Calculated properties

orthorhombic Mg5Ni2O8 (Immm) / r²SCAN / density 4.24 g/cm³ / energy above competing phases 0 meV/atom / cohesive energy 5.07 eV/atom
cubic Al12Tc (Im-3) / r²SCAN / net moment 0.0 μB/atom
InS2Tl-II / r2SCANh / energy of formation -0.7 eV/atom
hexagonal B6Tb2W (P6/mmm) / PBE / energy of formation -0.5 eV/atom
tetragonal FMo (I4/mmm) / r2SCAN+U / density 4.34 g/cm³ / energy above competing phases 1019 meV/atom
hexagonal BPt3 (P63/mcm) / r²SCAN / volume 14 Å³/atom
triclinic K2Se3Sn (P-1) / HSE06 / volume 35 Å³/atom
Ba2InUO6 (Fm-3m) / r2SCAN+U / bulk modulus 138 GPa
tetragonal Al2F2O5Yb3 (I4/mmm) / r²SCAN / net moment 0.0 μB/atom
Pd6Tl2B (P4/mmm) / r²SCAN / volume 16 Å³/atom
rhombohedral La3O6Sc (R3) / r²SCAN / calculated band gap 4.5 eV
orthorhombic GeLuRu (Pnma) / r²SCAN / net moment 0.0 μB/atom
tetragonal CuHgPS4 (I-4) / r²SCAN / electronic permittivity by r2SCAN 7.93
orthorhombic CsMoO6Te (Imma) / PBE / energy of formation -1.6 eV/atom
CsInF3 (Fm-3m) / r2SCAN, on the structure from r2SCAN / electronic permittivity in r2SCAN 2.77
rhombohedral Au13Na5 (R3m) / r²SCAN / energy of formation -0.3 eV/atom
monoclinic I14MnW4 (Cm) / r2SCAN+U+rVV10 / volume 37 Å³/atom
monoclinic (CH3OCl)(HCl) (P21) / r2SCAN+D4 / volume 14 Å³/atom
rhombohedral AgF6MoNi (R3) / r2SCAN+U / volume 14 Å³/atom
tetragonal AsO5V (P4/n) / PBE / calculated least direct gap 2.15 eV
cubic Co2HfTa (Fm-3m) / PBEsol / net moment 0.0 μB/atom
orthorhombic H4MgRb2 (Pnma) / r²SCAN / density 2.31 g/cm³ / energy above competing phases 27 meV/atom / cohesive energy 2.09 eV/atom
orthorhombic CuLaS3Sn (Pmmn) / PBEsol / density 5.29 g/cm³
cubic BiCaNa (F-43m) / r2SCAN with spin-orbit coupling / band gap with spin-orbit coupling in r2SCAN 1.22 eV
hexagonal RhSnTa (P-62m) / r²SCAN / volume 17 Å³/atom
orthorhombic NiP2Rb2 (Cmcm) / PBE / volume 28 Å³/atom
full-Heusler LiPd2Si, compare: mixture / LDA against the same mixture / energy in LDA above the mixture of its competing phases -35 meV per atom
tetragonal CaF6Sn2 (P42/m) / PBE / volume 28 Å³/atom; vs experimental value: CaF6Sn2 (P-1): volume = 16.73 Å³/atom (diffraction)
monoclinic AgCsMnO3 (P21/m) / r2SCAN+U / density 5.56 g/cm³ / energy above competing phases 28 meV/atom
tetragonal GeMgRh (P4/nmm) / r²SCAN / energy of formation -0.6 eV/atom
orthorhombic As2Cd (Pna21), gap: HSE06, wavelength: 589, thickness: 500 / r2SCAN+rVV10 with independent particles and HSE06's gap, where absorption reaches 1 per μm / photon energy at which absorption reaches 1 per μm 1.74 eV
rhombohedral Ca5Sb2Si (R-3m) / HSE06 / calculated band gap 1.4 eV